Calculated properties

cubic strontium titanium trioxide (Pm-3m), under uniaxial strain of -0.5% in the [001] direction by rigid-ion Morse (force field) (remark: without LO-TO splitting) => highest optical phonon frequency at Γ 696 cm-1; vs experiment: unstrained SrTiO3 (cubic perovskite, Pm-3m): highest zone-centre phonon 546 cm⁻¹ (earlier experimental reports)
La4Y2O9 (R3) by r2SCAN (remark: without LO-TO splitting) => highest optical phonon frequency at Γ 547 cm-1
Cu2O (red copper oxide) (Pn-3m), +4.5% isotropic strain within the (001) plane by r2SCAN (remark: doubtful; without LO-TO splitting) => highest optical phonon frequency at Γ 655 cm-1; vs experiment: unstrained Cu2O (cuprite, Pn-3m): highest zone-centre phonon 605 cm⁻¹ (single crystal, infrared reflectance with Kramers-Kronig transformation)
Sn2SSe (P4/mmm) by WC (remark: without LO-TO splitting) => highest optical phonon frequency at Γ 100 cm-1
rhombohedral tetraaluminium tricarbide, +3.6% isotropic strain within the (11-20) plane by SevenNet-l3i5 (machine-learned potential) (remark: without LO-TO splitting) => highest optical phonon frequency at Γ 737 cm-1; vs experiment: unstrained Al4C3 (R-3m): highest zone-centre phonon 864.4 cm⁻¹ (powder, Raman)
CdAl2SnO6 (P-3m1), -1.5% biaxial strain in the (0001) plane by r2SCAN+D3(BJ) (remark: without LO-TO splitting) => highest optical phonon frequency at Γ 946 cm-1
In5ScN6 (Cm) by PET-MAD-S 1.6 (machine-learned potential) (remark: without LO-TO splitting) => highest optical phonon frequency at Γ 600 cm-1
MoCoSi (F-43m) by PBE (remark: without LO-TO splitting) => highest optical phonon frequency at Γ 318 cm-1
YLuO3 (P3m1) by PBEsol (remark: without LO-TO splitting) => highest optical phonon frequency at Γ 524 cm-1
La2GeBr2 (R-3m) by MACE-MPA-0+D3(BJ) (machine-learned potential) (remark: without LO-TO splitting) => highest optical phonon frequency at Γ 183 cm-1
MoTe2 (molybdenum(IV) telluride), isolated sheet, in-plane uniaxial ε = +0.8%, ⊥ shortest lattice translation by Stillinger-Weber (force field) (remark: without LO-TO splitting) => highest optical phonon frequency at Γ 331 cm-1
L10 NiCu (P4/mmm), +4.5% biaxial strain in the (100) plane by EAM (force field) (remark: without LO-TO splitting) => highest optical phonon frequency at Γ 230 cm-1
w-boron nitride by PET-MAD-S 1.6 (machine-learned potential) (remark: without LO-TO splitting) => highest optical phonon frequency at Γ 1144 cm-1; vs experiment: BN (hexagonal layered (h-BN), P63/mmc): highest zone-centre phonon 1365 cm⁻¹ (powder, Raman spectroscopy)
CsLiWO4 (F-43m) by AM05 (remark: without LO-TO splitting) => highest optical phonon frequency at Γ 990 cm-1
PdRhCo4Pt2 (P2/m) by MACE-MPA-0 (machine-learned potential) (remark: without LO-TO splitting) => highest optical phonon frequency at Γ 226 cm-1
AuB3P3 (Pm) by PET-OMAD-S (machine-learned potential) (remark: without LO-TO splitting) => highest optical phonon frequency at Γ 991 cm-1
HfNbN2 (P-6m2) by SevenNet-0 (machine-learned potential) (remark: without LO-TO splitting) => highest optical phonon frequency at Γ 604 cm-1
La2ScAlO6 (I4/m) by MACE-MPA-0 (machine-learned potential) (remark: without LO-TO splitting) => highest optical phonon frequency at Γ 697 cm-1
TiN (titanium(III) nitride) by LDA (remark: without LO-TO splitting) => highest optical phonon frequency at Γ 553 cm-1
cubic perovskite CsCaCl3 (Pm-3m), +3% biaxial strain in the (110) plane, other dimensions held by PET-MAD-S 1.6+D3(BJ) (machine-learned potential) (remark: without LO-TO splitting) => highest optical phonon frequency at Γ 256 cm-1
Al6N5Sb (P3m1) by PET-OMat-S (machine-learned potential) (remark: without LO-TO splitting) => highest optical phonon frequency at Γ 796 cm-1
YCd3 (Fm-3m), at 2 GPa by PBEsol (remark: without LO-TO splitting) => highest optical phonon frequency at Γ 170 cm-1
Ni3InBi (P-6m2) by LDA (remark: without LO-TO splitting) => highest optical phonon frequency at Γ 271 cm-1
Ru4SiGe (P-6m2) by PET-OMat-S (machine-learned potential) (remark: without LO-TO splitting) => highest optical phonon frequency at Γ 304 cm-1